First-principles data

Al<sub>2</sub>N<sub>3</sub>Sc (Cm, No. 8) by SevenNet-0 (machine-learned potential) => volume 11.9 Å³ per atom
N<sub>4</sub>NbTi<sub>2</sub>V (C2/m, No. 12), +1.6% biaxial strain in the (100) plane by GGA-PBEsol => volume 9.6 Å³ per atom
Ba<sub>2</sub>NbO<sub>6</sub>Ru (P4/mmm, No. 123) by SevenNet-l3i5 (machine-learned potential) => volume 13.9 Å³ per atom
AuInTe<sub>2</sub> (R3m, No. 160) by PET-OMat-S (machine-learned potential) => volume 34.9 Å³ per atom
wurtzite gallium(III) phosphide, +3% biaxial strain in the (0001) plane by GFN1-xTB (tight binding) => volume 23.6 Å³ per atom [experiment: unstrained GaP (F-43m): volume = 20.24 Å³/atom (diffraction)]
ordered MoS<sub>0.75</sub>Se<sub>1.25</sub> (P3m1, No. 156), P3m1 order with 30% unlike pairs by PET-MAD-S 1.6+D3(BJ) (machine-learned potential) => volume 19.5 Å³ per atom
indium(II) sulfide (InS) (C2/m, No. 12) by CHGNet 0.3.0+D3(BJ) (machine-learned potential) (remark: doubtful: it relaxed to a cell whose proportions differ from the given one's by over 8%) => volume 23.1 Å³ per atom [experiment: InS (Pnnm): volume = 23.29 Å³/atom (diffraction)]
D022-TiGa3 (I4/mmm), +1.6% biaxial strain in the (100) plane by PET-OMat-S (machine-learned potential) => volume 16.2 Å³ per atom [experiment: unstrained TiGa3 (I4/mmm): volume = 15.67 Å³/atom (diffraction)]